DFT results

We ran phonons alone in r2SCAN, at 300 K on LiYIn$_{2}$ (Cmcm, No. 63) and found that its mean free path of electrons at 300 K in r2SCAN is 10.2 nm.
We ran DFT-PBEsol on KScTe$_{2}$ (R$\bar{3}$m, No. 166) and found that its electronic permittivity is 8.54, its lowest optical vibration at Γ is 93 cm⁻¹, its highest vibration at Γ, with the longitudinal shift is 245 cm⁻¹, its largest principal Born charge of Sc is 4.74 e and its largest principal refractive index is 3.15.
We ran r2SCAN, from the optical spectrum on NaLi5Sn2 (I41/amd) and found that its plasma energy of the free electrons is 5.11 eV.
In the lab, Dy2AuAl6Si4 (R-3m) shows a volume of 19.61 Å³/atom (293 K, diffraction). When Dy$_{2}$AuAl$_{6}$Si$_{4}$ (R$\bar{3}$m, No. 166) is calculated with PBEsol, at 300 K with vibrations, the volume at 300 K with vibrations by PBEsol is 19.42 Å³ per atom.
We ran r2SCAN+rVV10 on Mn3As2 (Ibam) and found that its formation energy is -0.41 eV/atom.
When ScIr$_{2}$Zn (Fm$\bar{3}$m, No. 225) is calculated with DFT-r2SCAN, the volume is 15.0 Å³/atom.
When Pt$_{2}$Tl (P6/mmm, No. 191) is calculated with DFT-PBEsol, the density is 16.15 g/cm³ and the states at Fermi level is 0.66 per eV per atom.
We ran DFT-r2SCAN on K$_{4}$Ta$_{4}$Si$_{3}$O$_{18}$ (P$\bar{4}$3m, No. 215) and found that its static dielectric constant is 17.0.
We ran DFT-r2SCAN on Mg$_{3}$Se$_{8}$ (R$\bar{3}$, No. 148) and found that its magnetic moment is 0.00 μB/atom.
We ran r2SCAN+rVV10 on LaSiH (Cmcm, No. 63) and found that its highest plasma frequency is 3.01 eV and its ratio of the highest to the middle plasma frequency is 1.2.
We ran DFT-r2SCAN on Nb$_{4}$SnB$_{2}$S (P$\bar{6}$m2, No. 187) and found that its rise of pressure for each kelvin at fixed volume and 300 K by r2SCAN is 3.43 MPa/K.
When MgAgBi (F-43m) is calculated with r2SCAN+rVV10, the density is 7.73 g/cm³, the energy above competing phases is 43 meV/atom, the cohesive energy is 2.64 eV/atom and the states at Fermi level is 0.17 per eV per atom.
We ran r2SCAN with spin-orbit coupling on Cs$_{2}$PbSe$_{2}$ (Pm, No. 6) and found that its band gap with spin-orbit coupling in r2SCAN is 1.26 eV.
We ran DFT-r2SCAN on Na$_{4}$Hf$_{3}$F$_{15}$ (R$\bar{3}$, No. 148) and found that its density is 5.77 g/cm³, its cohesive energy is 5.27 eV/atom and its states at Fermi level is 0.25 per eV per atom.
We ran DFT-HSE06 on CsCuF$_{4}$ (C2/c, No. 15) and found that its computed least direct gap is 3.31 eV.
When Ti$_{4}$RhPd (Cmmm, No. 65) is calculated with DFT-r2SCAN, the magnetic moment is 0.00 μB/atom.